Calculated properties

With G0W0@r2SCAN, we obtain for Y3HfN4 (Cmmm) (remark: a lower bound) a lifetime of holes at 2 eV by G0W0 of 32.9 fs and an inelastic mean free path of holes at 2 eV by G0W0 of 13.0 nm.

Calculations on TaY2LaO7 (Cmcm, No. 63) with r2SCAN+rVV10 yield a net magnetic moment of 0.00 μB/atom.

Calculations on BaLaAlO4 (P212121) with HSE06 hybrid DFT yield a volume of 14.9 Å³/atom.

Calculations on a (013)-oriented Al2Nb surface (Pnma, No. 62) with r2SCAN meta-GGA yield a work function of 4.51 eV.

With r2SCAN meta-GGA, we obtain for TaSb3O8 (Pc, No. 7) a shear modulus of 70 GPa and a Young's modulus of 167 GPa.

With r2SCAN meta-GGA, we obtain for Pb3GeO5 (P21) a lattice thermal conductivity along a at 300 K by the Boltzmann equation in r2SCAN of 0.85 W/(m K), a lattice thermal conductivity along b at 300 K by the Boltzmann equation in r2SCAN of 0.78 W/(m K), a lattice thermal conductivity along c at 300 K by the Boltzmann equation in r2SCAN of 0.99 W/(m K), a free path beyond which half of the heat is carried at 300 K by the Boltzmann equation in r2SCAN of 10.4 nm, a mean lattice thermal conductivity with one isotope of each element at 300 K by the Boltzmann equation in r2SCAN of 0.88 W/(m K) and a share of the heat-carrying phonons' scattering that is by four-phonon collisions at 300 K by the Boltzmann equation in r2SCAN of 19.7 %.

With anisotropic Eliashberg theory in r2SCAN, we obtain for BaCuGa (P63/mmc) (spin-orbit: if heavy) a superconducting temperature by anisotropic Eliashberg theory in r2SCAN, with any correction for spin-orbit coupling of 2.4 K.

With rev-vdW-DF2, we obtain for NOBr (nitrosyl bromide) (P2_1/c, No. 14) a net magnetic moment of 0.00 μB/atom.

With Boltzmann equation in r2SCAN, we obtain for Sr3BaO4 (Pm-3m, No. 221) a share of the lattice thermal conductivity that is tunnelling between modes at 300 K by the Boltzmann equation in r2SCAN of 8.00 %, a ratio of the best direction's lattice thermal conductivity to the worst's at 300 K by the Boltzmann equation in r2SCAN of 1.00, a lattice thermal conductivity in its worst direction at 300 K by the Boltzmann equation in r2SCAN of 4.03 W/(m K), a mean width of the phonons, as a share of their frequency, at 300 K by the Boltzmann equation in r2SCAN of 5.80 %, a mean lattice thermal conductivity at 300 K by the Boltzmann equation in r2SCAN of 4.03 W/(m K) and a mean lattice thermal conductivity in r2SCAN at 300 K in grains of 20 nm of 2 W/(m K).

With r2SCAN+rVV10, we obtain for Sc4GeTe3 (Pm-3m, No. 221) a volume of 24.0 Å³/atom.

With r2SCAN meta-GGA, we obtain for InY3S6 (Pnnm, No. 58) a lattice thermal conductivity along a at 300 K by the Boltzmann equation in r2SCAN of 1.03 W/(m K), a lattice thermal conductivity along b at 300 K by the Boltzmann equation in r2SCAN of 1.12 W/(m K), a lattice thermal conductivity along c at 300 K by the Boltzmann equation in r2SCAN of 2.63 W/(m K), a free path beyond which half of the heat is carried at 300 K by the Boltzmann equation in r2SCAN of 7.5 nm, a mean lattice thermal conductivity with one isotope of each element at 300 K by the Boltzmann equation in r2SCAN of 1.60 W/(m K) and a share of the heat-carrying phonons' scattering that is by four-phonon collisions at 300 K by the Boltzmann equation in r2SCAN of 10.3 %.

Calculations on B2 GaIr with r2SCAN meta-GGA yield a density of 15.69 g/cm³, an energy above competing phases of 11 meV/atom, a cohesive energy of 5.41 eV/atom and a states at Fermi level of 0.26 per eV per atom.

Calculations on InTl3Na6 (P2_1/m, No. 11) with r2SCAN, from the Fermi surface yield a mean plasma frequency of 2.94 eV.

Calculations on In2S3 (R-3c) (temperature: 300) with Boltzmann equation in the hybrid HSE06 yield a mean lattice thermal conductivity at 300 K by the Boltzmann equation in HSE06 of 3.42 W/(m K), a lattice thermal conductivity in its worst direction at 300 K by the Boltzmann equation in HSE06 of 3.14 W/(m K), a ratio of the best direction's lattice thermal conductivity to the worst's at 300 K by the Boltzmann equation in HSE06 of 1.27, a mean width of the phonons, as a share of their frequency, at 300 K by the Boltzmann equation in HSE06 of 3.30 % and a share of the lattice thermal conductivity that is tunnelling between modes at 300 K by the Boltzmann equation in HSE06 of 7.17 %.

With HSE06 hybrid DFT, we obtain for SrAl2O4 (strontium aluminate) (P2_1/m, No. 11) a calculated band gap of 6.38 eV. Experimentally, SrAl2O4 (P21) has an optical gap of 6.5 eV (onset of fundamental absorption in VUV spectra).

With r2SCAN meta-GGA, we obtain for AlInAg2Te4 (I-4, No. 82) an electronic permittivity by r2SCAN of 8.54.